Simulation summary

As measured, GaN (F-43m) has a band gap of 3.3 eV (zincblende, 0 K, direct). We ran revPBE0 on beta-GaN and found that its calculated min. direct gap is 3.749 eV.
We ran LDA on ZnTlAlSe3Te [P1] (under biaxial strain of -1.5% in the (001) plane) and found that its calculated min. direct gap is 0.474 eV.
We ran N12-SX on CsMgAs (cesium magnesium arsenide) [P4/nmm] and found that its calculated min. direct gap is 1.881 eV.
When ZnScAlSe3Te [P1] is calculated with evGW@r²SCAN, the calculated min. direct gap is 3.512 eV.
As measured, CsBr (Pm-3m) has a band gap of 7.3 eV. We ran HSE06 on CsBr (cesium bromide) [P63/mmc] and found that its calculated min. direct gap is 5.394 eV.
As measured, Cu3N (Pm-3m) has a smallest direct gap of 1.79 eV (direct Tauc gap, N-rich film sputtered in pure N2 at 3.5 Pa, surface oxidised, transmission). When anti-ReO3 Cu3N (under biaxial strain of +1.6% in the (110) plane) is calculated with r²SCAN, the calculated min. direct gap is 0.728 eV.
When SrCaZnAs2 (strontium calcium zinc arsenide) [Cmc21] (+1.6% biaxial strain in (100), no Poisson relaxation) is calculated with DD-r²SCANH, the calculated min. direct gap is 1.548 eV.
When CaTiF6 (calcium titanium fluoride) [R-3] is calculated with HSEsol, the calculated min. direct gap is 7.000 eV.
When CdIn2SiO6 [R3] (+2.25% biaxial strain in the (0001) plane, other dimensions held) is calculated with B3LYP, the calculated min. direct gap is 3.262 eV.
Experimentally, unstrained ZrS3 (ZrSe3 type, P21/m) has a smallest direct gap of 2.57 eV (single crystal, E perpendicular to b, optical absorption). When ZrS3 (zirconium sulfide) [P21/m] (uniaxial strain ε = -2% along [100]) is calculated with revM11, the calculated min. direct gap is 7.131 eV.
We ran HSE06 on Mg2ZnO3 (magnesium zinc oxide) [Immm] (under 2 GPa pressure) and found that its calculated min. direct gap is 5.466 eV.
We ran SOGGA11 on Rb2AuCuTe2 (rubidium gold copper telluride) [C2/m] and found that its calculated min. direct gap is 1.852 eV.